Calculated properties

According to PW91, B1 ClLi (at 12 GPa) has a theoretical E_gap of 7.3 eV. In experiments on ClLi (Fm-3m) at ambient pressure, the optical gap is 8.6 eV (lowest absorption peak).

According to HSEsol, a sheet of TiSnF8 (-2% biaxial strain in its plane) has a theoretical E_gap of 6.0 eV.

According to r²SCAN+D3(BJ)-ATM, Rh2O3(III)-type In2O3 has a theoretical E_gap of 1.7 eV. Experimentally, In2O3 (bixbyite, Ia-3) has a band gap of 2.7 eV (indirect, from optical absorption, approximate).

According to revPBE, Y2Sc3BN6 (P3m1) has a theoretical E_gap of 0.0 eV.

According to DFT-LDA, intermetallic TaMoRu3Co3 (No. 99) has a theoretical E_gap of 0.0 eV.

According to DFT-LDA, magnesium zinc oxide (MgZn2O3) (No. 8) (+1% (001) biaxial strain) has a theoretical E_gap of 1.5 eV. As measured, MgZn2O3 (alloy, P63mc) has a band gap of 3.99 eV (film, optical transmission).

According to DFT (PBEsol), Be3CdO4 (Amm2) (on the lattice of Be3ZnO4) has a theoretical E_gap of 2.4 eV.

According to DFT-LDA, ordered LaMg1.5Cd2.5 (No. 38) has a theoretical E_gap of 0.0 eV.

At the HSEsol level, an isolated sheet of ordered Ta2Se0.5Te0.5 shows a theoretical E_gap of 0.0 eV.

According to hybrid DFT (HSE06), Se2Si (No. 122) has a theoretical E_gap of 3.1 eV. In the lab, Se2Si (phase not stated) shows a band gap of 2.4 eV.

At the HSE06+D3(BJ)-ATM level, indium gallium aluminum nitride (InGa3Al2N6) (No. 156) shows a theoretical E_gap of 2.3 eV.

According to HSE06+SOC, gallium nitride (GaN) (No. 194) has a theoretical E_gap of 2.3 eV. Measurements on GaN (wurtzite, P63mc) find a band gap of 3.4 eV (optical).

At the HSEsol level, lanthanum niobium oxide (LaNbO4) (No. 115) shows a theoretical E_gap of 2.7 eV. In experiments on LaNbO4 (monoclinic fergusonite, C2/c), the band gap is 4.35 eV (powder, UV-vis diffuse reflectance).

According to DFT (r2SCAN), HfZr3O8 (C222) (+1.5% biaxial strain in the (100) plane) has a theoretical E_gap of 4.7 eV.

According to PBE0@PBE, gallium aluminum phosphide (Ga5AlP6) (No. 8) has a theoretical E_gap of 2.9 eV.

At the hybrid DFT (HSE06) level, MgSnN2 (P3m1) shows a theoretical E_gap of 0.7 eV. Experiment gives MgSnN2 (alloy, Fm-3m) a band gap of 2.3 eV.